Simulation summary

Ag2 Ba1 Se2 Si1 Te2 (Fmm2, No. 42) / r²SCAN+rVV10 / formation energy: -0.76 eV per atom
Tl2Sc2PaS6 (C2/m) / r²SCAN+rVV10 shifted to the HSE06 gap / refractive index at long wavelengths: 2.50 / electronic permittivity: 6.24 / refractive index at 589 nm: 2.38 / birefringence at long wavelengths: 0.086 / birefringence at 589 nm: 0.175 / onset of direct absorption at 1 per μm: 1.70 eV
Ta₂O₅ (tantalum pentoxide) (C2/m, No. 12) / HSE06 / calculated least direct gap: 4.48 eV / calculated band gap with spin-orbit coupling: 3.80 eV / calculated least direct gap with spin-orbit coupling: 4.41 eV [experiment: Ta2O5 (Amm2): band gap = 4.0 eV (powder, diffuse reflectance); Ta2O5 (phase not stated): band gap = 3.9 eV]
In2 La5 Rh1 (Pbam, No. 55) / r2SCAN / electrons per atom (filled shells, In 5s): 1.2 / band centre from the Fermi level (filled shells, In 5s): -5.17 eV / electrons per atom (filled shells, In 5p): 2.2 / band centre from the Fermi level (filled shells, In 5p): -1.04 eV
Al1 Cs1 F6 Sn1 (Cm, No. 8) / r²SCAN shifted to the HSE06 gap / refractive index at long wavelengths: 1.55 / electronic permittivity: 2.42 / refractive index at 589 nm: 1.57 / birefringence at long wavelengths: 0.027 / birefringence at 589 nm: 0.027 / Abbe number: 40
Ag7 Ba2 In1 (P-4m2, No. 115) / r2SCAN / resistivity times mean free path along worst axis: 27.5 ×10⁻¹⁶ Ω m²
LaCo2B6 (Immm) / r2SCAN / shear modulus: 161 GPa / Young's modulus: 390 GPa / Poisson ratio: 0.22 / density: 6.41 g/cm³ / hydrostatic bulk modulus: 228 GPa / universal anisotropy index: 0.28
Ir4Ag2B3 (Amm2) / r2SCAN / reflectance (450 nm): 45 % / reflectance (550 nm): 43 % / reflectance (633 nm): 47 % / reflectance (650 nm): 47 %
Ba1 Ca1 O7 Ta2 (Immm, No. 71) / r2SCAN / mean electron effective mass: 0.59 electron masses
Cs2 Ga9 Rb1 (I-4m2, No. 119) / r2SCAN / hole mass (in the ab plane): 0.17 m_e / hole mass (along c): 0.89 m_e
Sc1 Ti2 (Cmcm, No. 63) / r2SCAN / reflectance (450 nm): 57 % / reflectance (550 nm): 55 % / reflectance (633 nm): 55 % / reflectance (650 nm): 56 %
Co7 Fe1 (P4/mmm, No. 123) / r2SCAN / mean Bader basin volume (Fe): 10.7 Å³ / mean Bader basin volume (Co): 11.0 Å³